3R-tungsten(IV) sulfide, uniaxial [1-100] strain of +2.4%; PET-OMAD-S+D3(BJ) (machine-learned potential); average volume per atom 16.7 A^3/atom; vs measured: unstrained WS2 (R3m): volume 17.74 Å³/atom (diffraction)
Ti2Pd2GeSi in R3m, rhombohedral; DFT (r2SCAN) (remark: without LO-TO splitting); maximum zone-center phonon frequency (no LO-TO splitting) 319 cm-1
Ti4CrC4 in I4/m, tetragonal; hybrid DFT (HSE06) (remark: without LO-TO splitting); maximum zone-center phonon frequency (no LO-TO splitting) 730 cm-1
tellurium(VI) oxide in R-3c, rhombohedral, ε = +3% along [0001], all other strain components zero; DFT (r2SCAN); average nearest-neighbor distance 1.926 Å; shortest Te nearest-neighbour distance 1.926 Å; longest Te–X distance (X = first-shell neighbor) 1.926 Å
LaZn4Ag2 in I4/mmm, tetragonal; DFT (r2SCAN); intrinsic resistivity at 300 K 21.0 uOhm cm
In4Al2NSbAs4 in Pm, monoclinic, ε = +1.5% along [100], all other strain components zero; r²SCAN+SOC; total energy per atom referenced to zero strain 1.920 meV/atom; uniaxial stress σ (positive in tension) 1.625 GPa
Sc2PdZn in Immm, orthorhombic; DFT (PBEsol); average volume per atom 17.7 A^3/atom
ZrNbAs in P4/nmm, tetragonal; hybrid DFT (HSE06) (remark: doubtful: it includes the strain energy of another functional's geometry); formation energy from the elements -1.00 eV atom⁻¹
CaRh3InGe in P-6m2; DFT (r2SCAN); formation energy from the elements -0.56 eV atom⁻¹
NaAg3ZrSe4 in P-43m, cubic; DFT (LDA); average volume per atom 26.2 A^3/atom
Ti2SnSSe5 in P3m1, trigonal; r²SCAN+D3(BJ) (remark: without LO-TO splitting); maximum zone-center phonon frequency (no LO-TO splitting) 329 cm-1
Fe2NiPb in F-43m; hybrid DFT (HSE06) (remark: doubtful: the run may have ended in a false, metastable or unconverged electronic or spin state); lowest Γ-point phonon frequency excluding acoustic modes (imaginary reported as negative) 148.7 cm-1
Ga2Al3P4As in Imm2, -1.2% biaxial strain in the (010) plane; DFT (PBEsol) (remark: doubtful); mean electronic dielectric constant ε_∞ 9.393; directionally averaged long-wavelength refractive index 3.065
MgCrF6 in R-3; DFT (LDA); DOS within ~0.2 eV of E_F 0.878 states/eV per atom; spin polarization P close to the Fermi level 100 %; maximum atom-resolved spin moment 1.858 μB
CsLiCdTe2 in I-4m2, tetragonal; PET-OMat-S (machine-learned potential); average volume per atom 35.3 A^3/atom
AgInSe2O8 in C2/m, monoclinic; rSCAN; calculated lowest direct bandgap 1.811 eV
NaCu3O2 in P2, monoclinic; N12; average volume per atom 14.4 A^3/atom
BaAu2SiSe2Te2 in C2, on the lattice of BaAg2SiSe2Te2; PET-OMat-S (machine-learned potential) (remark: without LO-TO splitting); maximum zone-center phonon frequency (no LO-TO splitting) 377 cm-1
AlB4N3P2 in Cm, monoclinic; RPA@r²SCAN (remark: doubtful: it includes the strain energy of another functional's geometry); formation energy from the elements -0.47 eV atom⁻¹
Hg3S2Se in Immm, orthorhombic; DFT (LDA); formation energy from the elements -0.14 eV atom⁻¹
SrHOI in P63mc, hexagonal; r²SCAN+D4; formation energy from the elements -2.12 eV atom⁻¹
TiCuAl4 in Amm2, orthorhombic; r²SCAN+rVV10; formation energy from the elements -0.29 eV atom⁻¹
ordered Sr0.25Ca0.75O in P-43m, cubic; DFT (PBEsol); bulk modulus K 77 GPa
ZrPd in P4/nmm, tetragonal; EAM (force field) (remark: doubtful: it relaxed to a cell whose proportions differ from the given one's by over 8%); bulk modulus K 142 GPa